Calculated properties

We ran PBEsol on cubic KSrSb (F-43m, No. 216) and found that its volume per atom is 41 Å3/atom.
When trigonal TiZr2S3Se3 (P3m1, No. 156) is calculated with vdW-DF3-opt2, the volume per atom is 23 Å3/atom.
When CaWF6 (P312) is calculated with PET-MAD-S 1.6 (machine-learned potential), the volume per atom is 15 Å3/atom.
When VPd2Pt (P4/mmm) is calculated with PBEsol, the volume per atom is 14 Å3/atom.
When monoclinic In2GaAlSe4 (C2, No. 5) (biaxial ε∥ = +3%, (001) plane) is calculated with PET-MAD-S 1.6 (machine-learned potential) (remark: doubtful: it relaxed to a cell whose proportions differ from the given one's by over 8%), the volume per atom is 29 Å3/atom.
When trigonal Sn2TiS3Se3 (P3m1, No. 156) is calculated with r2SCAN+rVV10, the volume per atom is 23 Å3/atom.
When CuBiZrS4 (Imma) (at 1 GPa) is calculated with PBEsol, the volume per atom is 21 Å3/atom.
When monoclinic AgSn (P21/m, No. 11) is calculated with PBEsol, the volume per atom is 21 Å3/atom.
We ran OFR2 on tetragonal TaAu3Zn2 (P4/mmm, No. 123) and found that its volume per atom is 16 Å3/atom.
We ran PBEsol on Li2Hg2PSb (R3m) and found that its volume per atom is 21 Å3/atom.
Experimentally, unstrained BaSi2 (P-3m1) has a volume of 25.20 Å³/atom (diffraction). When trigonal barium silicide (-2.4% uniaxial deformation along [0001]) is calculated with WC, the volume per atom is 24 Å3/atom.
We ran rSCAN on trigonal LiScS2 (P-3m1, No. 164) and found that its volume per atom is 18 Å3/atom.
When orthorhombic NbVWSi6 (Fmm2, No. 42) is calculated with r2SCAN+SOC, the volume per atom is 14 Å3/atom.
We ran r2SCAN on trigonal RbNaAg2Se2 (P-3m1, No. 164) and found that its volume per atom is 26 Å3/atom.
We ran LDA on Ga2AlB2Sb5 (Cm) and found that its volume per atom is 23 Å3/atom.
We ran r2SCAN on orthorhombic Ag2SiSe3 (Imm2, No. 44) and found that its volume per atom is 25 Å3/atom.
When orthorhombic HfTa2WC4 (Pmm2, No. 25) is calculated with r2SCAN-L, the volume per atom is 11 Å3/atom.
When orthorhombic Cr2FeAl (Pmmm, No. 47) is calculated with PBEsol (remark: doubtful), the volume per atom is 12 Å3/atom.
Experiment gives AlCl3 (C2/m) a volume of 22.09 Å³/atom (diffraction). When rhombohedral aluminum trichloride (R-3, No. 148) is calculated with rVV10, the volume per atom is 22 Å3/atom.
We ran rVV10 on trigonal GaAl3N3Bi (P3m1, No. 156) and found that its volume per atom is 15 Å3/atom.
We ran SevenNet-l3i5 (machine-learned potential) on cubic Ba2SnPbO6 (Fm-3m, No. 225) and found that its volume per atom is 16 Å3/atom.
We ran HSE06 on monoclinic BAl3N2As2 (Cm, No. 8) and found that its volume per atom is 14 Å3/atom.
We ran GAM on monoclinic InAg4Sn (C2/m, No. 12) (remark: doubtful: it relaxed to a cell whose proportions differ from the given one's by over 8%) and found that its volume per atom is 21 Å3/atom.
We ran MACE-MPA-0+D3(BJ) (machine-learned potential) on PbCd3Se3Te (Pmm2) and found that its volume per atom is 33 Å3/atom.